Computed values

With r²SCAN+rVV10, we obtain for TaSn₂S₂Se₄ (space group C2/m, monoclinic) an electronic DOS in a window of about ±0.2 eV centered on the Fermi energy of 0.184 states/eV per atom.
Calculations on Cu₂CdSnTe₄ (space group Aem2, orthorhombic) with EV93 yield an electronic DOS in a window of about ±0.4 eV centered on the Fermi energy of 0.319 states/eV per atom.
Calculations on TiCo₂NiSi₅ (space group P3m1, trigonal) (-0.8% uniaxial strain along [11-20]) with r2SCAN yield a V/N of 13 Å^3/atom.
Calculations on NbSn (space group P2₁3, cubic) with PBEsol yield a V/N of 20 Å^3/atom.
Calculations on Ti3NbCoAl5 (space group P4mm) (-2% uniaxial strain along [001]) with PET-OMAD-S (machine-learned potential) yield a V/N of 15 Å^3/atom.
Calculations on SrTiB₄ (space group P6/mmm, hexagonal) with PBEsol yield an enthalpy of formation of -0.5 eV per atom.
Calculations on C10H11NTe (space group P-1) (at 1 GPa) with HSE06+D3(BJ) yield a calculated electronic band gap of 3.6 eV.
In the lab, GdNbO4 (C2/c) shows an optical gap of 4.93 eV (from a fit that allows for excitons, at an unstated temperature, by diffuse reflectance, on a powder). Calculations on GdNbO4 (space group I41/a) with PBEsol yield a calculated electronic band gap of 3.5 eV.
Calculations on Hf₂NbMo₃ (space group R-3m, rhombohedral) with PBEsol+D3(BJ) (remark: without LO-TO splitting) yield a highest phonon wavenumber at q = 0 (without LO–TO splitting) of 358 cm^-1.
With mBJ, we obtain for Zn2Ga3AlO8 (space group R-3m) (+1.8% shear strain between [1-100] and [0001]) (remark: doubtful) a hole eff. mass (directional harmonic avg.) of 2.224 mₑ.
With MACE-MPA-0 (machine-learned potential), we obtain for Al5P2Bi3 (space group Imm2) a VRH shear modulus G of 21.75 GPa, an isotropic Young's modulus in the Voigt–Reuss–Hill (VRH) scheme of 58.14 GPa, a Poisson's ratio (Voigt–Reuss–Hill average) of 0.337, a polycrystalline longitudinal elastic wave velocity vl of 4.192 km/s, a polycrystalline transverse sound velocity of 2.081 km/s and an elastic Debye temperature θD of 231.1 K.
Calculations on Mo₂Cu₃Ni₃ (space group P-6m2, hexagonal) (+3.6% shear strain between [0001] and [11-20]) with r2SCAN yield a ⟨dNN⟩ of 2.526 Å, a minimum first-shell distance around Cu of 2.514 Å and a maximum distance from Cu to its first-shell neighbors of 2.664 Å.
With rVV10, we obtain for Xe (space group R-3m, rhombohedral) (at 4 GPa) a V/N of 41 Å^3/atom.
Calculations on CdZn6Se7 (space group R3m) (+0.75% biaxial strain in the (0001) plane) with r2SCAN yield a calculated smallest valence-to-conduction band gap at the same k-point of 1.441 eV.
With PBEsol, we obtain for GeSi₅ (space group P3m1, trigonal) a calculated electronic band gap of 0.2 eV.
Calculations on CaCoGe (space group P4/nmm) (at 3 GPa) with LAK yield a calculated electronic band gap of 0.0 eV.
With HSE06, we obtain for LiCd2GaS4 (space group I-4) (+1.5% biaxial strain in the (001) plane) a calculated electronic band gap of 2.9 eV.
With LDA, we obtain for Sc₅P₄Se (space group Immm, orthorhombic) (on the lattice of Sc5As4Se) an electronic DOS in a window of about ±0.2 eV centered on the Fermi energy of 0.210 states/eV per atom.
Calculations on Sn₅CdTe₆ (space group C2/m, monoclinic) (+2% uniaxial strain along [010]) with PBEsol yield a calculated electronic band gap of 0.0 eV.
Measurements on C6Cl2N4S2 (P21/c) at ambient pressure find a volume of 15.53 Å³/atom (293 K, diffraction). Calculations on C6Cl2N4S2 (space group P21/c) (at 2 GPa) with rVV10 yield a V/N of 14 Å^3/atom.
Calculations on VCrB₂ (space group C2/m, monoclinic) with SevenNet-0 (machine-learned potential) yield a V/N of 9 Å^3/atom.
With r2SCAN, we obtain for Nb₃Ge₂ (space group P4/mbm, tetragonal) a lattice constant a of 6.848 Å, a unit cell dimension c of 3.562 Å, a crystal density of 8.429 g/cm3 and a ⟨dNN⟩ of 2.613 Å.
With MACE-MPA-0 (machine-learned potential), we obtain for Ba₈LaYC₁₀ (space group P4, tetragonal) (remark: doubtful: it relaxed to a cell whose proportions differ from the given one's by over 8%; without LO-TO splitting) a highest phonon wavenumber at q = 0 (without LO–TO splitting) of 284 cm^-1.
With PET-MAD-S 1.6 (machine-learned potential), we obtain for V₆Pb₂O (space group P-3m1, trigonal) a V/N of 15 Å^3/atom.